Within PET-OMat-S (machine-learned potential), W in Pm-3n (-1.5% uniaxial strain along [110]) is found to have an average volume per atom of 16.3 Å³ per atom. Measurements on unstrained W (Pm-3n) find a volume of 16.42 Å³/atom (diffraction).
Sr$_{2}$SnI$_{6}$ in R-3m was studied in PET-OMAD-S+D3(BJ) (machine-learned potential), where its average volume per atom equals 39.2 Å³ per atom.
Ba$_{4}$Al$_{6}$O$_{12}$Te in I-43m was studied in PBEsol, where its average volume per atom equals 19.1 Å³ per atom.
Within MACE-MPA-0 (machine-learned potential), In2AlSb3 in I4/mmm (-3% uniaxial strain along [110]) is found to have an average volume per atom of 26.6 Å³ per atom.
Within r2SCAN+SOC, Hf$_{2}$V$_{3}$Rh in R-3m ((0001)-plane biaxial strain: -0.5%) is found to have an average volume per atom of 16.0 Å³ per atom.
Within HSE06+D3(BJ), C$_{12}$H$_{12}$CrO$_{6}$ in R3 is found to have an average volume per atom of 10.0 Å³ per atom. Experimentally, it has a volume of 10.30 Å³/atom (293 K, diffraction).
Pt3Pd4Cu in I4/mmm (at 15 GPa) was studied in EAM (force field), where its average volume per atom equals 13.6 Å³ per atom.
Within PBEsol, SrPO$_{3}$ in I4/mmm is found to have an average volume per atom of 10.8 Å³ per atom.
Within r2SCAN, ScMnPt$_{4}$ in F-43m is found to have an average volume per atom of 17.1 Å³ per atom.
C$_{4}$H$_{7}$BrINTe$_{2}$ in Cc (6 GPa) was studied in PBEsol, where its average volume per atom equals 12.2 Å³ per atom.
SnGeO4 in I-4 was studied in optB86b-vdW, where its average volume per atom equals 18.1 Å³ per atom.
CdLaCuAsP in Cm was studied in PET-OMAD-S (machine-learned potential), where its average volume per atom equals 21.5 Å³ per atom.
Within HSE06+D3, CH$_{4}$N$_{2}$S in P2$_{1}$/c (8 GPa) is found to have an average volume per atom of 8.9 Å³ per atom. In the lab, CH4N2S (P21/c) at ambient pressure shows a volume of 11.88 Å³/atom (diffraction).
BaPbHfNbO$_{6}$ in P4/nmm was studied in MACE-MPA-0 (machine-learned potential), where its average volume per atom equals 14.4 Å³ per atom.
Within PET-OMat-S (machine-learned potential), Ti4CoAl3 in Cm (+0.5% biaxial strain in the (001) plane) is found to have an average volume per atom of 15.6 Å³ per atom.
Mg$_{2}$Zn$_{2}$CdSe$_{4}$Te in Cm (Cm chemical order, 47% hetero-pairs) was studied in PET-OMAD-S (machine-learned potential), where its average volume per atom equals 26.2 Å³ per atom.
HfMo$_{5}$ in Cmmm was studied in r2SCAN+rVV10, where its average volume per atom equals 16.2 Å³ per atom.
Within vdW-DF3-opt1, Zr$_{2}$PdNi$_{3}$In$_{2}$ in P-4m2 is found to have an average volume per atom of 15.8 Å³ per atom.
AlB2N2Sb in Imm2 was studied in HSE06 (remark: doubtful: it relaxed to a cell whose proportions differ from the given one's by over 8%), where its average volume per atom equals 17.6 Å³ per atom.
layered perovskite K$_{2}$NiF$_{4}$ was studied in AM05 (remark: not the ground state), where its average volume per atom equals 15.3 Å³ per atom. Experimentally, it has a volume of 14.99 Å³/atom (diffraction).
Co$_{3}$Pd$_{4}$Ni in Pmm2 (under uniaxial strain of -1% in the [010] direction) was studied in PBEsol, where its average volume per atom equals 12.6 Å³ per atom.
Pb$_{4}$SnSeTe$_{4}$ in I4/mmm was studied in GFN1-xTB (tight binding), where its average volume per atom equals 28.5 Å³ per atom.
Within rVV10, LuCu$_{4}$Al$_{8}$ in I4/mmm is found to have an average volume per atom of 15.2 Å³ per atom.
Within MACE-MPA-0+D3(BJ) (machine-learned potential), LiZn2GaS4 in I-42m (-0.8% biaxial strain in the (100) plane) is found to have an average volume per atom of 19.4 Å³ per atom.
Within MACE-MPA-0 (machine-learned potential), ScTa$_{4}$Fe$_{5}$ in P4/mmm is found to have an average volume per atom of 14.5 Å³ per atom.
Within MACE-MPA-0 (machine-learned potential), Sc2NAs in R-3m is found to have an average volume per atom of 15.5 Å³ per atom.
MgCdTe$_{2}$ in Pmc2$_{1}$ was studied in HSE06, where its average volume per atom equals 34.5 Å³ per atom.
Within SCAN, GeTiO$_{3}$ in P4mm (16 GPa) is found to have an average volume per atom of 10.9 Å³ per atom.
Within OFR2, LiCrSe$_{2}$ in R-3m is found to have an average volume per atom of 17.9 Å³ per atom.
Ni$_{2}$Cu$_{5}$ in R-3m was studied in optPBE-vdW, where its average volume per atom equals 11.8 Å³ per atom.
Within r2SCAN, L12 FePd$_{3}$ is found to have an average volume per atom of 14.4 Å³ per atom.
Within PET-OMAD-S (machine-learned potential), BeMg$_{6}$Te$_{7}$ in R3 is found to have an average volume per atom of 31.4 Å³ per atom.